First-principles data

DFT (PBEsol) run on 3C-silicon carbide (F4̄3m, cubic), under biaxial strain of +1.5% in the (110) plane finished: volume = 10.6 Å³/atom; vs expt.: unstrained SiC (F-43m): volume = 10.35 Å³/atom (diffraction)
r2SCAN meta-GGA run on MgZn3O4 (P-4m2), +2% biaxial strain in the (001) plane finished: volume = 11.9 Å³/atom
G0W0+BSE run on B4 magnesium selenide, under biaxial strain of -1.2% in the (101̄0) plane finished: refractive index at 589 nm with excitons = 2.240; vs expt.: unstrained MgSe (phase not stated): refractive index = 2.42 (at 589 nm)
r2SCAN meta-GGA run on PdPt₇In₄ (P1̄, triclinic) finished: volume = 16.7 Å³/atom
DFT (PBEsol) run on CuZnGa (P6̄2m, hexagonal) finished: formation energy = -0.03 eV/atom
DFT-LDA run on Ta3Mn (P4/mmm) finished: volume = 15.4 Å³/atom
r2SCAN meta-GGA run on Al3BP4 (Amm2) finished: lattice constant a = 3.700 Å, lattice constant b = 7.448 Å, lattice constant c = 10.61 Å, density = 2.450 g/cm³, mean distance to the nearest neighbour = 2.187 Å
HSE12s+SOC run on Ba3SnS4 (Pmm2), at 8 GPa finished: calculated band gap = 1.34 eV
r2SCAN meta-GGA run on InB3AsBi3 (Amm2) finished: calculated band gap = 0.00 eV
r2SCAN meta-GGA run on RuPd (P3̄m1, trigonal) finished: calculated band gap = 0.00 eV
HSE06+D3 run on antimonselite (antimony selenide) finished: lattice constant a = 12.06 Å, lattice constant b = 3.961 Å, lattice constant c = 11.55 Å, density = 5.782 g/cm³, mean distance to the nearest neighbour = 2.623 Å, shortest distance from Sb to its first shell of neighbours = 2.582 Å; vs expt.: a = 11.68 Å (300 K, on the paper's own axes), density = 5.81 g/cm³ (orthorhombic)
PET-MAD-S 1.6 (machine-learned potential) run on In₂GaAlSe₄ (C2, monoclinic) (remark: doubtful: it relaxed to a cell whose proportions differ from the given one's by over 8%) finished: volume = 28.1 Å³/atom
LDA+U run on Gd₂Rh₆BC (Fm3̄m, cubic) finished: volume = 14.1 Å³/atom
MACE-MPA-0 (machine-learned potential) run on Ru₂GaAl (P4/mmm, tetragonal) (remark: without LO-TO splitting) finished: highest zone-center phonon frequency = 294 cm-1
GLLB-SC run on SnSi3Ge6 (Cm), at 2 GPa finished: calculated band gap = 0.59 eV
DFT-LDA run on MgCN₂ (magnesium cyanamide) (R3̄m, rhombohedral), under biaxial strain of +0.75% in the (0001) plane finished: volume = 10.6 Å³/atom
SevenNet-0 (machine-learned potential) run on CuInSi₂O₆ (R32, rhombohedral) finished: elastic Debye temperature = 663.0 K
HSE06 hybrid DFT run on InAl₄P₅ (I4̄, tetragonal) finished: calculated smallest direct gap = 2.822 eV
BEEF-vdW run on In₃GaAs₃Sb (Pmm2, orthorhombic) (remark: without LO-TO splitting) finished: highest zone-center phonon frequency = 220 cm-1
PET-OMat-S (machine-learned potential) run on BaCu₄As₂ (R3̄m, rhombohedral) (remark: without LO-TO splitting) finished: highest zone-center phonon frequency = 197 cm-1
SG4 run on Al₃PAs₂ (I4̄m2, tetragonal) finished: elastic constant C13 = 60.61 GPa, elastic constant C33 = 113.4 GPa, elastic constant C44 = 52.07 GPa, Poisson's ratio (Hill average) = 0.282, Vickers hardness (empirical estimate) = 6.060 GPa, longitudinal speed of sound in a polycrystal = 6.319 km/s
r2SCAN meta-GGA run on hexagonal lanthanum oxide (remark: without LO-TO splitting) finished: highest zone-center phonon frequency = 441 cm-1; vs expt.: highest zone-centre phonon = 408 cm⁻¹ (single crystal, Raman spectroscopy)
rigid-ion Morse (force field) run on Sn₂GeSiO₈ (C2/m, monoclinic) finished: shear modulus (Hill average) = 129.9 GPa, Young's modulus (Hill average) = 332.7 GPa, Poisson's ratio (Hill average) = 0.281, longitudinal speed of sound in a polycrystal = 8.274 km/s, transverse speed of sound in a polycrystal = 4.568 km/s, elastic Debye temperature = 695.1 K
r2SCAN meta-GGA run on VPd₂Ag (I4/mmm, tetragonal), with the lattice vectors of VPd₂Cu finished: density of states within about 0.4 eV of the Fermi level = 0.609 states/eV per atom, largest spin moment on one atom = 1.937 μB